According to GGA-PBEsol, the neutral vanadium vacancy (Vac_V) in N5 Nb3 V2 in P6̄m2, hexagonal (40-atom cell, chemical potentials of the pure elements) has an E_form of 4.43 eV.
At the r2SCAN+D3(BJ) level, neutral boron in an interstitial position (Bᵢ) in Pd12 V1 Y3 in P4/mmm, tetragonal (32-atom cell, chemical potentials of the pure elements) (remark: doubtful: it includes the strain energy of another functional's geometry) shows an E_form of -1.55 eV.
According to r²SCAN, the (100) Ag2 Au3 In1 surface in Pmmn, orthorhombic (7.2 Å thick film) has a surface energy of 0.75 J m-2.
At the LAK level, a neutral yttrium-on-gallium antisite defect (YGa) in Ca1 Ga2 Pd4 Y1 in P6̄m2, hexagonal (32-atom cell, chemical potentials of the pure elements) (remark: doubtful: it includes the strain energy of another functional's geometry) shows an E_form of 1.13 eV.
According to PBEsol0, Ga5 Nb1 Se9 in P1, triclinic (closely spaced dopants) has a calculated maximum gap around the Fermi energy of 1.857 eV and a calculated E_LUMO − E_HOMO of 1.857 eV.
According to LDA, a cobalt-on-vanadium substitution (Co_V) in vanadium monoselenide in Cmcm, orthorhombic (on 1 of 16 sublattice sites) (remark: doubtful) has a net μ_spin per cell of 0.116 μ_B and a maximum site-projected spin moment of 2.100 μ_B.
According to LDA (VWN), Ge1 Nb1 Si2 Ta2 Ti3 in Amm2, orthorhombic has a density of electronic states g(E) within roughly 0.4 eV on either side of the Fermi level of 0.781 states/eV per atom.
According to vdW-DF2, an iridium-on-niobium substitution (IrNb) in Nb3 S4 in P6₃/m, hexagonal (on 1 of 12 sublattice sites) (remark: doubtful: it includes the strain energy of another functional's geometry) has a ΔE_sub of 2.71 eV.
At the r²SCAN level, BaSrCa4P4 in C2/m shows an elastic-constant Debye temperature TD of 314.4 K.
According to GGA-PBEsol, the neutral oxygen vacancy (VO) (next to 4 Y) in Ir1 O12 Y6 in R3̄, rhombohedral (38-atom cell, chemical potentials of the pure elements) has an E_form of 2.51 eV.
At the optB88-vdW level, Au3 In1 Sb2 in Cmcm, orthorhombic shows a density of electronic states g(E) within roughly 0.4 eV on either side of the Fermi level of 0.369 states/eV per atom.
At the PET-OMat-S (machine-learned potential) level, the neutral gallium vacancy (VGa) (site 2 of 2) in Ga3 In5 Te8 in I4/mmm, tetragonal (32-atom cell, chemical potentials of the pure elements) shows an E_form of 0.32 eV.
At the HSEsol level, an iron-on-aluminum substitution (FeAl) in copper aluminate in I4₁/amd, tetragonal (on 1 of 8 sublattice sites) shows a net μ_spin per cell of 5 μ_B and a maximum site-projected spin moment of 0.988 μ_B.
According to GGA-PBEsol, Rh2Pd3 in R-3m has a density of electronic states g(E) within roughly 0.2 eV on either side of the Fermi level of 1.713 states/eV per atom, a Voigt–Reuss–Hill shear modulus of 89.48 GPa, a Hill Young's modulus EH of 238.3 GPa, an elastic tensor component C11 of 379.8 GPa, an elastic tensor component C12 of 179.6 GPa and an elastic tensor component C13 of 153.2 GPa.
At the r²SCAN level, the neutral tungsten vacancy (VW) in Co9 Nb2 W1 in P4/mmm, tetragonal (supercell of 48 atoms) shows a mean outward relaxation of the nearest neighbours around the defect of -0.044 Å and a maximum displacement of a host atom from its unrelaxed position of 0.088 Å.
At the HISS level, the (112̄0) Ag1 Co3 Ni2 surface in P6̄m2, hexagonal (5.1 Å thick film) (remark: doubtful: the cells may be in different spin or electronic states, so their differences needn't come from the stated change) shows an E_vac − EF of 4.24 eV.
At the WC level, the (001) La5 Pt2 surface in C2/c, monoclinic (3.6 Å thick film) shows a density of electronic states g(E) within roughly 0.2 eV on either side of the Fermi level of 1.692 states/eV per atom.
At the r2SCAN+D3(BJ) level, a 2D sheet of S1 Sb2 Te2 in Pm, monoclinic (number of layers: 2) shows a cleavage energy of 0.33 J m-2.
According to HSE, Ge5 Si2 Sn5 in P3m1, trigonal has a calculated E_LUMO − E_HOMO of 0.124 eV.
According to r²SCAN, Fe3Co2Ni3B4 in Cm (remark: doubtful: it includes the strain energy of another functional's geometry) has a ΔE_mix vs. Amm2 Co₅Ni₃B₄ and Amm2 Fe₅Ni₃B₄ of -13.15 meV/atom.
At the rVV10 level, a 2D sheet of Ge8 S3 Se3 Te2 in Cm, monoclinic (number of layers: 2) (remark: doubtful) shows an IP of 4.53 eV.
According to vdW-DF2, Bi2 Pd3 S2 in I2₁3, cubic has a density of electronic states g(E) within roughly 0.4 eV on either side of the Fermi level of 0.283 states/eV per atom.
According to PET-OMAD-S (machine-learned potential), Al1 Si2 Ta5 in I4/mcm, tetragonal has an elastic tensor component C44 of 108.4 GPa and a Poisson's ratio (Voigt–Reuss–Hill average) of 0.253.
At the r²SCAN level, Ir1 Rh1 in P4/mmm, tetragonal shows a density of electronic states g(E) within roughly 0.4 eV on either side of the Fermi level of 1.134 states/eV per atom.
At the GGA-PBEsol level, the (100) Ag4 Cl5 Na1 surface in I4/mmm, tetragonal (5.8 Å thick film) (remark: doubtful: the cells may differ in a second way, such as a distortion that only some of them made, so their differences needn't come from the stated change) shows a surface energy of 0.38 J m-2.
At the HSE level, LiBi4Nb3O14 in C2/c shows an a of 13.06 Å, a unit-cell parameter b of 7.686 Å and a c lattice constant of 12.18 Å. Measurements on LiBi4Nb3O14 (C2/c) find a = 13.035, b = 7.647, c = 12.217 Å (diffraction, on the paper's own axes).
At the MACE-MPA-0 (machine-learned potential) level, In1 La1 Se3 Zn1 in P2₁/m, monoclinic shows a cell volume per atom of 31.2 Å^3/atom.
According to HSE, a silicon-on-oxygen substitution (SiO) (next to 1 Ni) in Ba3 Ni1 O4 in R3̄c, rhombohedral (x_Si = 12.5%) has a calculated maximum gap around the Fermi energy of 0.986 eV, a calculated E_LUMO − E_HOMO of 0.986 eV, a net μ_spin per cell of 4 μ_B and a maximum site-projected spin moment of 1.530 μ_B.
At the r2SCAN+D4+SOC level, the (110) As2 B1 Rb3 surface in C2/c, monoclinic (13.0 Å thick film) (remark: doubtful: it includes the strain energy of another functional's geometry) shows a surface energy of 0.26 J m-2.
According to SevenNet-l3i5 (machine-learned potential), a neutral Cl-on-Br antisite in BaClBr in Pnma (24-atom cell, from the pure elements) has an E_form of -0.39 eV.
At the HSE level, the (112̄0) Au1 Cu2 Sn3 surface in R3̄, rhombohedral (3.6 Å thick film) (remark: doubtful: it includes the strain energy of another functional's geometry) shows a surface energy of 0.61 J m-2.
At the r2SCAN+rVV10 level, an arsenic-on-sulfur substitution (AsS) in Be1 Cd3 S4 in P4̄3m, cubic (on 1 of 16 sublattice sites) (remark: doubtful: it includes the strain energy of another functional's geometry) shows a ΔE_sub of 2.84 eV.